First-principles data

With PBE+D3(BJ)-ATM, we obtain for NbAs (space group P-6m2) a density of states within about 0.2 eV of the Fermi level of 0.193 states/eV per atom, a shear modulus (Hill average) of 105.4 GPa, a Young's modulus (Hill average) of 262.8 GPa, an elastic constant C11 of 239.1 GPa, an elastic constant C12 of 101.7 GPa and an elastic constant C13 of 141.8 GPa.

With DFT (PBEsol), we obtain for FeMn (space group Pm-3m) a density of states within about 0.2 eV of the Fermi level of 1.111 states/eV per atom, a mean Fermi velocity of 3.211 10⁵ m/s, a spin polarisation near the Fermi level of 46.02 % and a largest spin moment on one atom of 1.786 μB.

With PET-MAD-S 1.6 (machine-learned potential), we obtain for hexagonal LaCl3 (space group P63/m) (remark: without LO-TO splitting) a top optical phonon of 247 cm⁻¹. Experiment gives LaCl3 (P63/m) a highest zone-centre phonon of 217 cm⁻¹ (Raman scattering).

Calculations on wurtzite CdTe (space group P63mc) with HSE06@PBE yield a theoretical band gap of 1.52 eV. Experiment gives CdTe (P63mc) a band gap of 1.47 eV (film, UV-Vis absorption).

Calculations on NbTa3Si4 (space group Pmmm) with DFT (PBEsol) yield a volume of 15.5 Å³ per atom.

With MACE-MPA-0 (machine-learned potential), we obtain for Mn3FeGe4 (space group R3) an energy of formation of -0.15 eV per atom.

Calculations on RuB4 (space group Pnnm) with DFT (PBE) yield a density of states within about 0.2 eV of the Fermi level of 0.242 states/eV per atom.

Calculations on Mo4S3Te5 (space group Cm) with DFT-LDA (remark: doubtful: it includes the strain energy of another functional's geometry) yield an energy of formation of -0.55 eV per atom.

With DFT (PBE), we obtain for HfTa2NbN4 (space group Cmmm) (at 4.5 GPa) a longest distance from Nb to its first shell of neighbours of 2.230 Å and a change in volume of -1.409 %.

With DFT (PBE), we obtain for YScInN3 (space group I4mm) (ε_biax = +4.5% in the (110) plane, all other strains zero) a mean electron mass of 0.13 electron masses.

With PBE+D3(BJ), we obtain for MoCrS4 (space group P-6m2) a lattice constant a of 3.087 Å, a lattice constant c of 11.97 Å, a density of 4.641 g/cm³, a mean distance to the nearest neighbour of 2.342 Å, a shortest distance from Mo to its first shell of neighbours of 2.387 Å and a longest distance from Mo to its first shell of neighbours of 2.387 Å.

Calculations on MnFePt (space group Cm) with DFT (PBE) yield a volume of 13.3 Å³ per atom.

Calculations on Mg14CuMnO16 (space group P4/mmm) ((001) biaxial strain, ε = -1.6%) with DFT (PBEsol) yield a density of states within about 0.4 eV of the Fermi level of 0.111 states/eV per atom, a spin polarisation near the Fermi level of 26.60 % and a largest spin moment on one atom of 3.998 μB.

Calculations on Ca2ScVO6 (space group I4/m) with r2SCAN+rVV10 yield a mean electron mass of 1.04 electron masses.

With AM05, we obtain for TiSiC2 (space group P3m1) a theoretical smallest direct gap of 1.043 eV.

Calculations on Cs2SeBr6 (space group Fm-3m) ((001) biaxial strain, ε = -0.5%) with DFT (PBEsol) (remark: without LO-TO splitting) yield a top optical phonon of 218 cm⁻¹.

Calculations on MoFeCuIn (space group P4mm) with DFT (PBE) yield a density of states within about 0.2 eV of the Fermi level of 0.779 states/eV per atom, a mean Fermi velocity of 3.000 10⁵ m/s, a spin polarisation near the Fermi level of -9.44 % and a largest spin moment on one atom of 2.211 μB.

With PET-OMat-S (machine-learned potential), we obtain for a two-dimensional structure of SnBi2Se4 (remark: doubtful: it includes the strain energy of another functional's geometry) an energy of formation of -0.37 eV per atom.

With DFT (PBEsol), we obtain for Sn2CGe (space group Pmn21) an energy of formation of 0.54 eV per atom.

Calculations on InGa7Se7S (space group P3m1) (applied [1-100]–[0001] shear of +0.75%) with r2SCAN+D3(BJ) yield a hole mass (harmonic mean over directions) of 0.353 m_e, an energy relative to the unstrained cell of 0.034 meV/atom and a shear stress of 0.069 GPa.

Calculations on Ga2AlBP4 (space group Pm) ((001) biaxial strain, ε = -4.5%) with DFT (PBEsol) yield a lattice constant a of 5.826 Å, a lattice constant b of 3.489 Å, a lattice constant c of 6.576 Å, a density of 3.740 g/cm³, a mean distance to the nearest neighbour of 2.125 Å and a shortest distance from Al to its first shell of neighbours of 2.273 Å.

With DFT (PBE), we obtain for W2Ni (space group I4/mmm) (keeping the W2Mo lattice) a density of states within about 0.2 eV of the Fermi level of 1.413 states/eV per atom and a mean Fermi velocity of 2.210 10⁵ m/s.

With PET-OMat-S (machine-learned potential), we obtain for WMo3N4 (space group P2/m) an energy of formation of -0.44 eV per atom.

Calculations on Ag2CuSn (space group P21/m) (+2% biaxial strain in the (001) plane) with PET-MAD-S 1.6 (machine-learned potential) yield a volume of 17.4 Å³ per atom.